Calculated properties

- tetragonal CeC<sub>2</sub>: r²SCAN0 formation energy -0.36 eV per atom [measured: formation enthalpy -97.1 kJ/mol (tetragonal, 298 K)]
- PbBrF (P4/nmm): PBE0 calculated least direct gap 4.25 eV
- AlB2-type CrB<sub>2</sub>: HSE06 spin moment of Cr 2.35 μB [measured: ordered moment 0.5 μB (hexagonal C32 (AlB2-type), single crystal, for Cr, neutron scattering)]
- half-Heusler ZrNiSn (F-43m): RPBE elastic constant C33 219 GPa, elastic constant C44 64.4 GPa, elastic constant C66 64.4 GPa
- B2 TiOs: optB86b-vdW formation energy -0.72 eV per atom
- CeVO<sub>4</sub> (#141): r²SCAN+U, Reuss's bound, as under hydrostatic pressure bulk modulus 110 GPa [measured: bulk modulus 112 GPa (powder, high-pressure XRD)]
- bcc Ba: HSE06+D3 Debye temperature 108 K [measured: Debye temperature 110 K (low temperature)]
- TiN: PBEsol elastic constant C33 648 GPa, elastic constant C44 171 GPa, elastic constant C66 171 GPa [measured: C44 163 GPa (cubic)]
- B1 YN: B3LYP volume 14.9 Å³ per atom [measured: volume 14.65 Å³/atom (diffraction)]
- zinc-blende ZnS: PBE volume 20.2 Å³ per atom [measured: volume 19.09 Å³/atom (diffraction)]
- Au<sub>2</sub>HfAl (#225): HSE06 lattice constant a 6.582 Å [measured: a = 6.55 Å (Cu2AlMn type, from two-phase alloy of this nominal composition, X-ray powder diffraction)]
- Ba<sub>2</sub>GdInSe<sub>5</sub> (#36): BEEF-vdW volume 31.7 Å³ per atom [measured: volume 29.57 Å³/atom (153 K, diffraction)]
- cubic SiP<sub>2</sub>O<sub>7</sub> (#205): optB86b-vdW volume 11.3 Å³ per atom [measured: SiP2O7 (P21/c): volume 10.88 Å³/atom (diffraction)]
- wurtzite MgTe (#186), on the r2SCAN+rVV10 structure: HSE06 with spin-orbit coupling calculated least direct gap 3.09 eV [measured: band gap 3.49 eV (β, wurtzite, direct)]
- CaMgSi (#62): HSEsol calculated band gap 0.23 eV [measured: band gap 0.26 eV (photoemission)]
- PbCu2O2 (C2/c): PBE formation energy -0.68 eV per atom
- LaVO4 (P21/c): PBEsol lattice constant a 6.660 Å, lattice constant b 7.243 Å, lattice constant c 8.321 Å, cell angle β 125.53 degrees [measured: b = 7.283 Å (powder XRD at ambient pressure, on the paper's own axes)]
- B20 MnSi (P213): HSE06 (remark: in its own antiferromagnetic order) net magnetic moment 0.00 μB per atom [measured: saturation moment per atom 0.2 μB (cubic B20, single crystal, SQUID magnetometry)]
- Sr<sub>2</sub>(VO)<sub>3</sub>(SeO<sub>3</sub>)<sub>5</sub> (#62): PBEsol spin moment of V 0.64 μB
- A15 Ti<sub>3</sub>Ir: rev-vdW-DF2 spin moment of Ti 0.00 μB
- HfB<sub>2</sub>O<sub>5</sub> (#14): SCAN elastic constant C33 473 GPa, elastic constant C44 164 GPa, elastic constant C66 141 GPa
- KTiO(AsO<sub>4</sub>) (#33): HSE06 lattice constant a 13.163 Å, lattice constant b 6.593 Å, lattice constant c 10.783 Å [measured: a = 13.138, b = 6.582, c = 10.787 Å (diffraction, on the paper's own axes)]
- Na<sub>3</sub>Li(SO<sub>4</sub>)<sub>2</sub>·6H<sub>2</sub>O (#161): PBE+D3 elastic constant C33 57.9 GPa, elastic constant C44 14.8 GPa, elastic constant C66 17.0 GPa
- hexagonal MnAs: vdW-DF3-opt2 spin moment of Mn 2.53 μB, spin moment of As 0.09 μB [measured: ordered moment 2.7 μB (NiAs type, powder, for Mn, 293 K, magnetic form factor extrapolated to zero scattering vector, neutron diffraction), ordered moment 0.23 μB (NiAs type, for As, magnitude only, polarized neutron diffraction)]
- zinc-blende BP (F-43m): B3LYP highest phonon at Γ with LO-TO splitting 822 cm⁻¹, LO phonon at Γ 822 cm⁻¹ [measured: zone-centre LO phonon 25 THz]
- C15 YFe<sub>2</sub>: LDA spin moment of Y 0.19 μB, spin moment of Fe 1.48 μB [measured: ordered moment 1.77 μB (cubic, for Fe, from net magnetization and neutron Y moment)]
- ReB<sub>4</sub> (#194): PBE volume 8.1 Å³ per atom
- LiGdF<sub>4</sub> (#88): revPBE lattice constant a 5.356 Å, lattice constant c 11.170 Å
- ScAg2 (I4/mmm): PBE volume 19.0 Å³ per atom
- layered perovskite Sr<sub>2</sub>RuO<sub>4</sub>: optB86b-vdW bulk modulus 146 GPa
- Li2TiGeO5 (P4/nmm): r²SCAN+D4 formation energy -2.57 eV per atom
- T′-Nd2CuO4 (I4/mmm): revPBE+D3 formation energy -2.50 eV per atom